Calculated properties

spinel LiV₂O₄ by PBEsol -> density of states within about 0.4 eV of the Fermi energy 0.650 states/eV per atom, spin polarisation near the Fermi level 63.19 %, highest spin moment of any atom 0.952 μB
Al₃NP₂ (P3m1), +1.5% equibiaxial strain in (0001) by B3LYP -> computed minimum direct band gap 1.533 eV
Nb₅VN₃ (Cm), (001) biaxial strain, ε∥ = +1.5%, ε⊥ = 0 by PBE -> density of states within about 0.2 eV of the Fermi energy 0.480 states/eV per atom, E_strain 10.03 meV atom⁻¹, mean in-plane stress σ∥ (positive = tensile) 8.082 GPa
AlN, sheet by PBEsol -> ionization potential 5.41 eV
InGaO3 (R-3), -0.8% uniaxial strain along [1-100] by PET-OMat-S (machine-learned potential) -> average volume per atom 11.6 Å^3/atom; vs experiment: unstrained InGaO3 (P63/mmc): volume 11.42 Å³/atom (diffraction)
Hf2ZrNbO8 (P-4m2), -1.5% uniaxial strain along [110] by r2SCAN -> E_strain 3.356 meV atom⁻¹, σ_uniaxial (tensile > 0) -6.349 GPa
ordered Ba₀.₅Sr₀.₅HfO₃ (P4/mmm), lattice fixed to that of BaSrTi₂O₆ by PBE -> VRH shear modulus G 137.4 GPa, Hill Young's modulus EH 356.2 GPa, C11 597.9 GPa, C12 138.5 GPa, C13 136.8 GPa
PAsO4 (Pnma), -3% biaxial strain in the (100) plane by r2SCAN+D3(BJ) (remark: doubtful) -> hole effective mass mh* harmonically averaged over directions 3.441 m₀, E_strain 12.65 meV atom⁻¹
SnPb3Ge4 (P-43m) by PBEsol -> density of states within about 0.2 eV of the Fermi energy 0.135 states/eV per atom
TiTaRuCu (F4̄3m), at 6 GPa by PBE (remark: without LO-TO splitting) -> highest phonon wavenumber at q = 0 (without LO–TO splitting) 229 cm-1
TiSi3C4 (P3m1) by PBE -> effective mass of electrons 0.45 m₀
ordered Ta₀.₅Nb₀.₅Ga₃ (P4/mmm), +3% equibiaxial strain in (001) by PBEsol -> density of states within about 0.2 eV of the Fermi energy 0.199 states/eV per atom, E_strain 26.44 meV atom⁻¹, mean in-plane stress σ∥ (positive = tensile) 8.571 GPa
TaNb2Sb3 (Cm) by PET-OMat-S+D3(BJ) (machine-learned potential) -> VRH shear modulus G 63.64 GPa, Hill Young's modulus EH 165.9 GPa, Poisson's ratio (Voigt–Reuss–Hill average) 0.303, longitudinal wave speed cL in a polycrystal 4.809 km/s, transverse elastic wave velocity in the polycrystal 2.555 km/s, Debye temperature derived from elastic moduli 309.2 K
AlBN₂ (Pmm2), at 4 GPa by r2SCAN+D3(BJ) -> average volume per atom 10.6 Å^3/atom
stishovite (silica) (P4₂/mnm), +4.5% [001]/[110] shear strain by LDA -> effective mass of electrons 0.46 m₀; vs experiment: SiO2 (amorphous): electron mass 0.5 m_e (film, tunnelling effective mass, thermally grown thin oxide, Fowler-Nordheim tunnelling)
MgS (P3m1), +2% biaxial strain in the (0001) plane by PET-OMat-S+D3(BJ) (machine-learned potential) -> average volume per atom 22.7 Å^3/atom; vs experiment: unstrained MgS (Fm-3m): volume 17.61 Å³/atom (diffraction)
tetragonal CuZr₂ by PBE -> density of states within about 0.2 eV of the Fermi energy 0.604 states/eV per atom
Ba₂ZrSnO₆ (Fm3̄m), +1.2% [001]/[110] shear strain by r2SCAN -> average nearest-neighbor distance 2.246 Å, shortest Ba nearest-neighbour distance 2.932 Å, maximum distance from Ba to its first-shell neighbors 2.960 Å
ordered W₀.₅Mo₀.₅Se₁.₂₅Te₀.₇₅ (P3m1), uniaxially strained by -2% along [112̄0] by rev-vdW-DF2 (remark: doubtful: the gap is so narrow that the bands may be inverted) -> hole effective mass mh* harmonically averaged over directions 1.750 m₀
tungsten diselenide, 2D form by PET-MAD-S 1.6 (machine-learned potential) -> mean 2D Young's modulus 109.6 N/m
CoIn₃ (P4₂/mnm) by PBEsol -> density of states within about 0.4 eV of the Fermi energy 0.436 states/eV per atom
orthorhombic perovskite BTO, (100) biaxial strain, ε∥ = +2.4%, ε⊥ = 0 by revPBE -> computed band gap Eg 2.67 eV; vs experiment: unstrained BaTiO3 (tetragonal, P4mm): band gap 3.26 eV (298 K)
SnZnSSe (R3m) by MACE-MPA-0 (machine-learned potential) (remark: doubtful: it relaxed to a cell whose proportions differ from the given one's by over 8%) -> enthalpy of formation -0.48 eV atom⁻¹
half-Heusler LuAuSn, uniaxially strained by -0.8% along [001] by PBE -> density of states within about 0.2 eV of the Fermi energy 0.078 states/eV per atom, E_strain 0.450 meV atom⁻¹, σ_uniaxial (tensile > 0) -0.735 GPa
Co₂AgCu₃ (Pm) by MACE-MPA-0 (machine-learned potential) -> average volume per atom 12.7 Å^3/atom
beta-quartz germania by HSE06 -> computed minimum direct band gap 5.378 eV; vs experiment: GeO2 (rutile, P42/mnm): band gap 4.6 eV
MoAl (Cmmm) by PBE -> transverse elastic wave velocity in the polycrystal 3.425 km/s, Debye temperature derived from elastic moduli 458.9 K
3R-MoSSe, uniaxially strained by -1% along [112̄0] by rev-vdW-DF2 -> hole effective mass mh* harmonically averaged over directions 0.869 m₀, E_strain 1.127 meV atom⁻¹, σ_uniaxial (tensile > 0) -1.883 GPa
ordered In₀.₅Al₀.₅As₀.₅P₀.₅ (Pmm2), uniaxially strained by +1% along [100] by GW (G₀W₀@PBE) -> computed band gap Eg 1.53 eV
LaYSc₂O₆ (P3̄m1), -0.5% equibiaxial strain in (0001) by RPBE -> computed minimum direct band gap 3.313 eV
ZrWTe8 (P422), +2.4% biaxial strain in the (001) plane by PET-MAD-S 1.6 (machine-learned potential) -> E_strain 8.860 meV atom⁻¹, mean in-plane stress σ∥ (positive = tensile) 1.827 GPa
Pd₅AuSn₂ (Amm2), at 8 GPa by PBEsol -> length of lattice vector a 4.568 Å, b 5.643 Å, unit cell dimension c 9.570 Å, density 13.01 g/cm³, average nearest-neighbor distance 2.749 Å, shortest Au nearest-neighbour distance 2.743 Å